Calculated properties

AlGeSr (P-6m2)
functional: PBE
computed energy gap: 0.00 eV
experiment: band gap 0 eV (a metal, no gap)

CoNiPd (P3m1), (11-20) slab, 3.9-Å-thick slab
functional: vdW-DF2
remark: doubtful: it includes the strain energy of another functional's geometry
surface energy per unit area: 1.46 J/m^2

CGeSi2 (R3m), (11-20) slab, 3.4-Å-thick slab
functional: r2SCAN
remark: doubtful: it includes the strain energy of another functional's geometry
surface energy per unit area: 0.44 J/m^2

diamond cubic Si (Fd-3m), (001) surface, 16.3 Å film, hydrogen-capped
functional: PBE
computed direct band gap: 0.935 eV
experiment: bulk Si (Fd-3m): smallest direct gap 3.5 eV (298 K, at zone centre)

ordered Zn3Al1.5Ga0.5O6 (Pm)
functional: HSE06
remark: doubtful: it includes the strain energy of another functional's geometry
energy of mixing ΔE_mix (reference states: Zn3Ga2O6 and Zn3Al2O6, both in space group R3m): 14.01 meV/atom

rutile HfO2 (P42/mnm), N substituting for O, 25% N
functional: PBEsol
cell parameter a: 4.892 Å
lattice constant c: 3.232 Å
average nearest-neighbor distance at the 3-coordinate dopant site: 2.162 Å
volume change per atom: 3.236 %

IrGa3 (P42/mnm), (100) surface, 16.2 Å film
functional: PBEsol
surface energy per unit area: 1.60 J/m^2

RuAl2 (I4/mmm), neutral Ru-on-Al antisite, under -0.5% of biaxial strain in the (001) plane, 27-atom cell
functional: PBEsol
computed electronic gap between occupied and empty levels: 0.000 eV

MgRuSn4 (I4/mcm)
functional: PBEsol
cell parameter a: 6.738 Å
lattice constant c: 11.23 Å
experiment: a = 6.747, c = 11.181 Å (diffraction)

ordered In0.2Ga0.4Al0.4N (Cm), neutral missing N atom (v_N) (next to 3 Ga and 1 In), 30 atoms per supercell
functional: LDA
maximum site-projected spin moment: 0.195 μ_B

Bi2Te3 (R-3m), freestanding sheet, 1 ML
functional: PBE+D3(BJ)
cleavage energy Ecl: 0.46 J/m^2

4H-ZnS (P63mc), Se substituting for S (site 2 of 2), 1 in 16
functional: PBEsol
cell parameter a: 3.798 Å
lattice constant c: 12.43 Å
average nearest-neighbor distance at the 4-coordinate dopant site: 2.406 Å
volume change per atom: 0.792 %

AgCu2Ni (P4mm), (1 1 0) slab, 7.6-Å-thick slab
functional: r2SCAN
surface energy per unit area: 1.55 J/m^2

HfN3Ti2 (Immm)
functional: PET-MAD-S 1.6 (machine-learned potential)
G_Hill: 141.1 GPa
VRH Young's modulus: 353.3 GPa
ν_VRH: 0.252
aggregate compressional wave velocity VP: 7.080 km s⁻¹
polycrystalline shear wave velocity: 4.079 km s⁻¹
Debye temperature ΘD from the average sound velocity: 619.4 K

Ti2Zn, (001) thin film, about 11 Å thick, with hafnium in place of the outermost titanium
functional: r2SCAN
workfunction: 4.35 eV

Hf3S5Se (Cm), freestanding sheet, 1 ML
functional: vdW-DF-cx
remark: doubtful
effective mass of electrons: 0.40 m₀